Simulation summary

Q: What does GGA-PBEsol give for the (010) surface of In3Al2GaP3As3 [Cm] (12.3 Å film)?
A: The theoretical minimum direct band gap is 1.293 eV.

Q: What does GFN1-xTB (tight binding) give for a neutral C-on-Si antisite in Ge2SiC [P-4m2] (32-atom cell)?
A: The D(E) averaged from about 0.4 eV below to about 0.4 eV above E_F is 0.108 states/eV per atom.

Q: What does r2SCAN meta-GGA give for the P_{O} defect (site 6 of 6) in InGa3O6 [Cm] (on 1 of 18 sublattice sites)?
A: The lattice parameter a is 12.81 Å, the b lattice parameter is 3.183 Å, the lattice constant c is 6.031 Å, the average bond length at the dopant site (3 nearest neighbors) is 2.285 Å and the lattice volume change on a per-atom basis is 5.500 %.

Q: What does r2SCAN+D3(BJ) give for Bi substituting for Se (next to 2 Mo and 1 W) in WMoSe4 [Pmmn] (12.5% Bi)?
A: The lattice parameter a is 3.304 Å, the b lattice parameter is 13.55 Å, the lattice constant c is 5.722 Å, the average bond length at the dopant site (3 nearest neighbors) is 2.884 Å and the lattice volume change on a per-atom basis is 4.094 %.

Task: estimate the GGA-PBE result for Na3CoO3 [I-43m].
Answer: lattice parameter a 9.608 Å

Task: estimate the GGA-PBE result for BiSbSe2Te [R3m].
Answer: theoretical minimum direct band gap 0.342 eV
Experimentally, BiSbSe2Te (tetradymite solid solution, R-3m) has a band gap of 0.3 eV (77 K, scanning tunneling spectroscopy).

Task: estimate the GFN1-xTB (tight binding) result for Al6P5Sb [Pmm2].
Answer: mean atomic volume 22 Å3/atom

Q: What does vdW-DF2 give for the HfAuGa (11-20) surface [P-6m2] (t_film = 4.5 Å) (remark: doubtful: it includes the strain energy of another functional's geometry)?
A: The E_surf is 0.9 J/m2.

Task: estimate the GGA-PBE result for the N_{Si} defect in Si3C5 [P-43m] (on 1 of 12 sublattice sites).
Answer: theoretical maximum gap around the Fermi energy 1.426 eV and theoretical occupied-unoccupied gap 0.000 eV

Task: estimate the GGA-PBE result for the TaWO4 (100) surface [Cmmm] (t_film = 3.5 Å) (remark: doubtful: it includes the strain energy of another functional's geometry).
Answer: E_surf 1.3 J/m2

Task: estimate the revPBE result for the (11-20) surface of Ga2PAs [P3m1] (5.9 Å film).
Answer: theoretical E_g 1.0 eV
When bulk Ga2PAs (alloy, F-43m) is measured, the band gap is 2.0 eV (300 K).

Task: estimate the PBE+D3(BJ) result for Bi2InSbTe6 [Cm].
Answer: D(E) averaged from about 0.4 eV below to about 0.4 eV above E_F 0.174 states/eV per atom